Calculated properties

SiC (P3m1), +1.5% uniaxial strain along [11-20] | HSE06 | mean atomic volume: 10.4 A^3/atom; vs experiment: unstrained SiC (27-layer polytype, R3m): volume 10.34 Å³/atom (diffraction)
tetragonal In5AlP6 (No. 115) | GGA-PBEsol (remark: without LO-TO splitting) | highest optical phonon frequency at Γ: 406 cm-1
rhombohedral CsScS2 (No. 166) | vdW-DF2 | mean atomic volume: 27.6 A^3/atom
Ga5Al3Sb4As4 (Amm2), +3% uniaxial strain along [100], other dimensions held | r²SCAN | E_strain: 8.388 meV/atom | stress along the uniaxial loading direction (positive for tension): 3.364 GPa
orthorhombic Ag10SiGe (No. 44) | HSE06 | ΔH_f: 0.11 eV per atom
monoclinic Be4Si3CN8 (No. 5), -3.6% strain along the [001] axis, no transverse cell relaxation | r²SCAN | calculated E_g^dir: 4.137 eV
VTiCN (P4/nmm) | GGA-PBEsol | bulk modulus B_0: 305 GPa
orthorhombic Ga5NP4 (No. 44) | GGA-PBEsol (remark: doubtful: the gap is so narrow that the bands may be inverted) | effective mass of electrons: 0.09 mₑ